Computed values

MoWO6 (space group P4/mmm) by DFT-PBE -> volume per atom 14.0 Å3/atom
GaIn3O6 (space group R3) by DFT-PBEsol -> volume per atom 11.9 Å3/atom
Ta$_6$CN$_5$ (space group #38) by MACE-MPA-0 (machine-learned potential) -> volume per atom 11.3 Å3/atom
W$_2$Se$_3$Te (space group #31) by rev-vdW-DF2 -> volume per atom 21.9 Å3/atom
K (space group Im-3m) by DFT-PBEsol (remark: doubtful) -> volume per atom 68.5 Å3/atom; vs experiment: volume = 71.77 Å³/atom (66 K, diffraction)
MgCdS$_2$ (space group #156) by DFT-r2SCAN -> volume per atom 24.0 Å3/atom
CaAgCoAs2 (space group I-4m2) by SevenNet-l3i5 (machine-learned potential) (remark: not the ground state) -> volume per atom 19.1 Å3/atom
berlinite (AlPO4) (space group P3121) by DFT-PBEsol -> volume per atom 13.1 Å3/atom; vs experiment: volume = 12.89 Å³/atom (diffraction)
CsGeI$_3$ (space group #160) by WC -> volume per atom 39.6 Å3/atom; vs experiment: volume = 42.79 Å³/atom (293 K, diffraction)
CuGaI$_4$ (space group #12) by PET-OMat-S+D3(BJ) (machine-learned potential) -> volume per atom 30.0 Å3/atom; vs experiment: CuGaI4 (I-4): volume = 35.91 Å³/atom (diffraction)
Ga$_3$Al$_2$P$_5$ (space group #8) by MACE-MPA-0+D3(BJ) (machine-learned potential) -> volume per atom 20.2 Å3/atom
SiAs$_2$O$_7$ (space group #14) by MACE-MPA-0 (machine-learned potential) -> volume per atom 11.3 Å3/atom
Hg$_2$Zn$_3$TeS$_2$Se$_2$ (space group #6) by PET-OMat-S (machine-learned potential) -> volume per atom 26.0 Å3/atom
LaPd2Sb2 (space group P4/nmm) by DFT-PBE -> volume per atom 23.4 Å3/atom
low cristobalite (SiO$_2$) by PET-OMAD-S (machine-learned potential) -> volume per atom 14.9 Å3/atom; vs experiment: volume = 14.27 Å³/atom (diffraction)
rock-salt ZnO (space group #225) by PBEsol+U -> volume per atom 9.7 Å3/atom; vs experiment: ZnO (P63mc): volume = 11.90 Å³/atom (293 K, diffraction)
Cs$_2$S$_3$ (space group #36) by PET-MAD-S 1.6 (machine-learned potential) -> volume per atom 34.8 Å3/atom; vs experiment: volume = 34.21 Å³/atom (diffraction)
FeCoSi$_4$ (space group #166) by DFT-PBE -> volume per atom 12.9 Å3/atom
Mg8S3O5 (space group C2) by MACE-MPA-0 (machine-learned potential) -> volume per atom 16.2 Å3/atom
Ge5C3 (space group P-43m) by PET-OMAD-S (machine-learned potential) -> volume per atom 14.3 Å3/atom
InGa2As3 (space group I-4m2) by DFT-PBEsol -> volume per atom 24.4 Å3/atom
NaAuTe (space group #194) by PET-OMat-S (machine-learned potential) -> volume per atom 27.9 Å3/atom; vs experiment: volume = 25.54 Å³/atom (diffraction)
WMo3SeS5Te2 (space group Pm) by optB88-vdW -> volume per atom 21.0 Å3/atom
SnSi$_4$Ge$_{11}$ (space group #6) by DFT (LDA) -> volume per atom 21.8 Å3/atom
Al2NP (space group P3m1) by PBE+D3(BJ) -> volume per atom 15.0 Å3/atom
CoNiPd2Si8 (space group Pmmm) by SevenNet-0 (machine-learned potential) -> volume per atom 14.8 Å3/atom
Si$_4$GeC$_3$ (space group #215) by optB88-vdW -> volume per atom 12.9 Å3/atom
TaMo$_2$SnS$_8$ (space group #187) by PBE+D3(BJ) -> volume per atom 18.7 Å3/atom
HfSn3O8 (space group C2) by vdW-DF (remark: doubtful: it relaxed to a cell whose proportions differ from the given one's by over 8%) -> volume per atom 22.1 Å3/atom
As$_2$Sb$_2$S$_3$Te$_3$ (space group #2) by r2SCAN+D3(BJ) -> volume per atom 26.6 Å3/atom
ZrSiS (space group #129) by PET-OMat-S+D3(BJ) (machine-learned potential) -> volume per atom 16.5 Å3/atom; vs experiment: volume = 16.86 Å³/atom (diffraction)
HfZrCN (space group P4/mmm) by PET-OMAD-S (machine-learned potential) -> volume per atom 12.0 Å3/atom